DFT results

PBEsol run on SrH₄O₂BrCl (Cm, no. 8) finished: lowest optical phonon at the zone centre (negative if imaginary) = 30.95 cm⁻¹
LDA run on ZrTaSi (P6̄2m, no. 189) finished: volume = 17.3 Å³ per atom
PBEsol run on Sc₂GaN₃ (P3̄m1, no. 164), ε_biax = +1% in the (0001) plane, all other strains zero finished: energy relative to the unstrained cell = 3.292 meV/atom, mean in-plane stress, positive in tension = 5.323 GPa
HSE06 run on Ga₂Al₂N₃P (Cm, no. 8) finished: volume = 13.0 Å³ per atom
PET-MAD-S 1.6 (machine-learned potential) run on MgCdZnSe₃ (Imm2, no. 44) finished: shear modulus (Hill average) = 20.46 GPa, Young's modulus (Hill average) = 54.25 GPa, Poisson's ratio (Hill average) = 0.326, longitudinal speed of sound in a polycrystal = 4.104 km/s, transverse speed of sound in a polycrystal = 2.086 km/s, elastic Debye temperature = 235.4 K
MS-PBEl run on iron monoaluminide (Imma, no. 74), ε_biax = +3% in the (001) plane, all other strains zero (remark: doubtful: it relaxed to a cell whose proportions differ from the given one's by over 8%) finished: density of states within about 0.2 eV of the Fermi level = 0.550 states/eV per atom, mean Fermi velocity = 4.049 10⁵ m/s, spin polarisation near the Fermi level = -36.18 %, largest spin moment on one atom = 2.225 μB, energy relative to the unstrained cell = 23.38 meV/atom, mean in-plane stress, positive in tension = 9.161 GPa [expt.: unstrained FeAl (Pm-3m): ordered moment = 0 μB (for Fe)]
r²SCAN run on K₄OBrI (I4mm, no. 107) finished: calculated band gap = 1.60 eV
PBEsol run on TaWN₂ (P31m, no. 157) (remark: doubtful) finished: resistivity at 300 K = 96.9 μΩ cm